First-principles data

formula, space group, theory, volume [Å³/atom], lab value
Au3Ga2Mg3, #12, DFT (r2SCAN), 17.6, -
C8H6Br2N2S, #29, r2SCAN+rVV10, 12.6, -
Ge2MgSrZn2, #164, DFT (r2SCAN), 20.8, -
BaLaPdS3, Cmcm, r2SCAN+rVV10, 25.0, -
Rb3NaU3Se8, C2/m, r2SCAN+rVV10, 32.8, -
I2La2Pb, #164, r2SCAN+rVV10, 40.6, -
NbOI2Cl, C2, r2SCAN+rVV10, 29.0, -
Y3Pt12Sn, P4/mmm, DFT (r2SCAN), 17.0, -
C6H12N10O3, P-1, r2SCAN+rVV10, 9.1, "volume 9.40 Å³/atom (296 K, diffraction)"
Ca2O6OsY, #14, DFT (r2SCAN), 12.8, -
C2H6Cl3O2Ta, #2, r2SCAN+rVV10, 13.2, "volume 13.59 Å³/atom (100 K, diffraction)"
Cu9LaMg2, #194, DFT (r2SCAN), 14.7, -
C16H12FNO3, #2, r2SCAN+rVV10, 9.4, -
Sr12Pd5In, Immm, DFT (r2SCAN), 35.0, -
Br6CoMn2, #12, r2SCAN+U+rVV10, 26.2, -
Ce2N4Np, #55, DFT (r2SCAN), 15.3, -
F9HgK3Li2, #164, DFT (r2SCAN), 13.9, -
Ag4Cl5, #2, r2SCAN+rVV10, 21.6, -
Li4O4Pu, #12, DFT (r2SCAN), 11.7, -
Au3Ba6Ni, #14, DFT (r2SCAN), 39.8, -
Al18Mg3Ta2, #227, DFT (r2SCAN), 17.3, -
Cs3CePu2Se6, C2/m, r2SCAN+rVV10, 34.1, -
Cl8K5Ti, #65, r2SCAN+U+rVV10, 33.0, -
AgCl6Np, #12, r2SCAN+rVV10, 26.6, -